Calculations on rhombohedral ScBaB2O6 in R-3, no. 148 with HSE06 hybrid DFT yield a mean density of states in a window of roughly ±0.4 eV centred on E_F of 0.332 states/eV per atom. With r2SCAN meta-GGA, we obtain for neutral antisite tin on the cadmium sublattice in monoclinic SnCdAg2Se4 in Pm, no. 6 (relative to the pure elements, supercell of 32 atoms) a formation energy E_f of 0.28 eV. With N12-SX, we obtain for the (010) surface of LiLa2O3H in Immm (7.5 Å film) a calculated lowest direct bandgap of 3.790 eV. Calculations on tetragonal AlIr4 in I4/m, no. 87 with r2SCAN+SOC yield a mean density of states in a window of roughly ±0.2 eV centred on E_F of 0.734 states/eV per atom. With r2SCAN+rVV10, we obtain for orthorhombic Sn2Pb2Se3Te in Amm2, no. 38 a harmonic average of the effective mass of holes over crystal directions of 0.111 m₀. With HSE06 hybrid DFT, we obtain for the (110) surface of Co3Ga2Al in P4/mmm (4.0 Å film) a mean density of states in a window of roughly ±0.2 eV centred on E_F of 0.207 states/eV per atom, a near-E_F spin polarization of 35.75 % and a maximum site-projected spin moment of 1.770 Bohr magnetons. With DFT (PBEsol), we obtain for the (10-11) rhombohedral Cu3Si2 surface in R-3m, no. 166 (4.6 Å thick) a surface energy σ of 1.27 J m-2. Calculations on the (001) monoclinic ZnCaP surface in C2/m, no. 12 (12.5 Å thick) with r2SCAN meta-GGA yield a calculated lowest direct bandgap of 1.194 eV. With r2SCAN+D3(BJ), we obtain for an ultrathin sheet of rhombohedral Bi2PoSe2 in R3m, no. 160 (1-layer) (remark: doubtful) an IP of 6.12 eV. With HSE06 hybrid DFT, we obtain for Cd substituting for In in Ba2InGa3Ge4 in P-4m2 (1 in 4) (remark: doubtful: it includes the strain energy of another functional's geometry) a substitutional energy of -0.20 eV. Calculations on wurtz-kesterite SnZnLi2S4 with DFT-LDA yield a calculated widest gap in the density of states around E_F of 2.126 eV and a calculated HOMO-LUMO gap of 2.126 eV. Measurements on it find a band gap of 2.87 eV (powder, diffuse reflectance). Calculations on the (11-20) trigonal Ni2YMgSi2 surface in P-3m1, no. 164 (6.0 Å thick) with BLYP yield an electron work function of 3.45 eV.